Calculated properties

Crystal & Symmetry & Theory & Volume [Å³ per atom] & measured \\
\hline
Cu1 Ge4 O12 Tb2 & No. 2 & r2SCAN meta-GGA & 13 & volume 13.33 Å³/atom (diffraction) \\
N2 O1 U3 & No. 12 & r2SCAN meta-GGA & 15 & - \\
tetragonal LaC2 & I4/mmm & r2SCAN meta-GGA & 17 & volume 16.95 Å³/atom (diffraction) \\
TlBiF4 & Pmc21 & optB86b-vdW & 17 & - \\
Fe1 In1 O4 Zn1 & No. 160 & r²SCAN+U+rVV10 & 12 & - \\
cesium hexachlorocerate(IV) (Cs2CeCl6) & No. 164 & r2SCAN meta-GGA & 33 & volume 32.48 Å³/atom (diffraction) \\
ferric chloride (FeCl3) & No. 58 & r²SCAN+U+rVV10 & 21 & FeCl3 (R-3): volume 23.04 Å³/atom (diffraction) \\
Be1 H4 Mg1 & No. 141 & r2SCAN meta-GGA & 8 & - \\
Ba5 Ga5 Pt1 & No. 187 & r2SCAN meta-GGA & 29 & - \\
B8 O2 Sc2 Ti5 & No. 71 & r2SCAN meta-GGA & 10 & - \\
Dy2 In2 Pd1 Pt3 & No. 115 & DFT (PBE) & 20 & - \\
yttrium orthoaluminate (YAlO3) & No. 62 & r²SCAN+rVV10 & 10 & YAlO3 (P63/mmc): volume 12.34 Å³/atom (diffraction) \\
AuThNTe & P4/nmm & r2SCAN meta-GGA & 22 & - \\
rubidium hexafluorophosphate (RbPF6) & No. 148 & r2SCAN meta-GGA & 14 & - \\
F6 Fe1 Mn1 Na1 & No. 102 & r²SCAN+U & 13 & - \\
Cu4 Mg1 Zr3 & No. 229 & DFT (PBE) & 17 & - \\